Within SevenNet-0+D3(BJ) (machine-learned potential), Al2PAs (space group P3m1) (+1.5% uniaxial strain along [0001]) is found to have an energy difference ΔE with respect to the unstrained lattice of 1.679 meV atom⁻¹ and an axial stress under uniaxial loading (tensile positive) of 1.709 GPa. Within hybrid DFT (HSE06), scandium lithium selenide (ScLiSe2) (space group R3m, No. 160) is found to have a calculated lowest direct bandgap of 2.957 eV. Within PET-OMat-S (machine-learned potential), intermetallic MoNi6Al (space group P4/mmm, No. 123) (remark: without LO-TO splitting) is found to have a top zone-centre optical mode of 311 cm-1. Within HISS+SOC, Hg4Mg2Se3S3 (space group P1, No. 1) is found to have a V/N of 25.9 Å³ per atom. Within MS-B86bl, Ga2In3N4As (space group R3m, No. 160) is found to have a calculated band gap E_g of 0.00 eV. Within DFT (r2SCAN), SC16 GaAs (biaxially strained by +0.75% in the (111) plane) is found to have a wavenumber of the lowest-lying optical phonon at the Brillouin zone centre (negative if imaginary) of 71.02 cm-1. Mn2PdNiLa2Ge4 (space group C222, No. 21) was studied in DFT (r2SCAN), where its ΔE_f equals -0.74 eV per atom. intermetallic AlZn3 (space group R-3m, No. 166) was studied in hybrid DFT (HSE06) (remark: doubtful: it relaxed to a cell whose proportions differ from the given one's by over 8%), where its calculated band gap E_g equals 0.00 eV. BSiSbN4 (space group R3, No. 146) was studied in HSE06+BSE, where its ground-state direct-exciton binding energy equals 0.733 eV, its lowest optically allowed excitonic transition energy equals 3.573 eV and its n(589 nm) with excitonic effects equals 2.141. Within HISS, nickel boride (NiB) (space group Cmcm, No. 63) (-4.5% [010] uniaxial strain) is found to have a wavenumber of the lowest-lying optical phonon at the Brillouin zone centre (negative if imaginary) of 222.6 cm-1. Within DFT-PBEsol, TiZrCl5F (space group I4mm, No. 107) (remark: not the ground state) is found to have a ΔE_f of -1.92 eV per atom. CaPdTe (space group F-43m) was studied in DFT (r2SCAN), where its V/N equals 24.5 Å³ per atom. intermetallic YHfZn2 (space group P4/mmm, No. 123) was studied in SevenNet-0 (machine-learned potential), where its ΔE_f equals -0.24 eV per atom. Within DFT (r2SCAN), intermetallic PdAuAgIn (space group Pmmm, No. 47) (in the unit cell of PdAuCuIn) is found to have an average DOS within approximately ±0.2 eV of the Fermi level of 0.354 states/eV per atom, an average Fermi velocity of 8.262 10⁵ m/s, a ħω_p (directional average) of 7.336 eV and a direction-averaged ρλ of 9.368 10⁻¹⁶ Ω m². Within WC, tungsten silicide (W3Si4) (space group I4/mmm, No. 139) is found to have an average DOS within approximately ±0.2 eV of the Fermi level of 0.167 states/eV per atom. BN (space group F-43m, No. 216) (biaxially strained by +1.6% in the (110) plane) was studied in HSE06+BSE, where its n(589 nm) with excitonic effects equals 2.255. In experiments on unstrained BN (zincblende, F-43m), the refractive index is 2.117 (nominally at 540-590 nm). Within mBEEF, InAlSb2 (space group P-4m2) (-1% biaxial strain in the (001) plane) is found to have an energy difference ΔE with respect to the unstrained lattice of 1.483 meV atom⁻¹ and an average of the two in-plane principal stresses (tension taken as positive) of -0.767 GPa. Within hybrid DFT (HSE06), Pb6CdSTe6 (space group R3m) (+1.5% biaxial strain in the (0001) plane, other dimensions held) is found to have a calculated lowest direct bandgap of 1.073 eV, an energy difference ΔE with respect to the unstrained lattice of 4.447 meV atom⁻¹ and an average of the two in-plane principal stresses (tension taken as positive) of 1.429 GPa. Within PET-OMAD-S (machine-learned potential), Al2In3P4Sb (space group Imm2, No. 44) is found to have a ΔE_f of -0.26 eV per atom. Within WC, intermetallic WPtNi (space group I4mm, No. 107) is found to have an average DOS within approximately ±0.2 eV of the Fermi level of 0.893 states/eV per atom and an average Fermi velocity of 3.653 10⁵ m/s. Within DFT-PBEsol, eta-Ti3N2 (space group R-3m, No. 166) (at 15 GPa) is found to have an average DOS within approximately ±0.2 eV of the Fermi level of 0.479 states/eV per atom. Within DFT (LDA), MgB2SeS3 (space group Cm, No. 8) (biaxially strained by +0.75% in the (100) plane) is found to have a calculated lowest direct bandgap of 1.897 eV. Within AM05, HfNbMo2N4 (space group P2/m) is found to have an average DOS within approximately ±0.2 eV of the Fermi level of 0.405 states/eV per atom. infinite-layer CuCaO2 (+2% [100] uniaxial strain) was studied in DFT (r2SCAN), where its unit-cell parameter c equals 3.159 Å, its crystallographic density D_x equals 4.800 g/cm³, its mean nearest-neighbor separation equals 2.056 Å, its distance from calcium to the closest atom in its first coordination shell equals 2.470 Å, its maximum distance from Ca to its first-shell neighbors equals 2.513 Å and its average Poisson strain equals -0.530 %. Experiment gives unstrained CuCaO2 (P4/mmm) a = 3.853, c = 3.177 Å (powder). cesium gold magnesium telluride (CsAuMgTe2) (space group Cmme, No. 67) was studied in SevenNet-0 (machine-learned potential) (remark: without LO-TO splitting), where its top zone-centre optical mode equals 241 cm-1. Cd2CuAs2O8 (space group P-1, No. 2) was studied in DFT-PBEsol, where its V/N equals 13.7 Å³ per atom. intermetallic La6Tl3In (space group Pmm2, No. 25) was studied in hybrid DFT (HSE06), where its ΔE_f equals -0.48 eV per atom. HfSn3S3Se5 (space group P3m1) (+0.5% uniaxial strain along [11-20]) was studied in DFT (LDA), where its energy difference ΔE with respect to the unstrained lattice equals 0.185 meV atom⁻¹ and its axial stress under uniaxial loading (tensile positive) equals 0.538 GPa. MoN2F4 (space group P-1, No. 2) (+1.6% [100] uniaxial strain) was studied in LDA+SOC, where its net magnetic moment μ equals 0.28 μ_B/atom. hcp Au (space group P6_3/mmc, No. 194) was studied in r²SCAN+SOC, where its average DOS within approximately ±0.2 eV of the Fermi level equals 0.296 states/eV per atom. Within DFT-PBEsol, Si (space group C2/m, No. 12) (+1% [100] uniaxial strain) is found to have a calculated band gap E_g of 0.19 eV. When unstrained Si (α) is measured, the band gap is 1.1 eV. intermetallic La2Ir (space group Pnnm, No. 58) was studied in hybrid DFT (HSE06) (remark: doubtful), where its calculated band gap E_g equals 0.00 eV.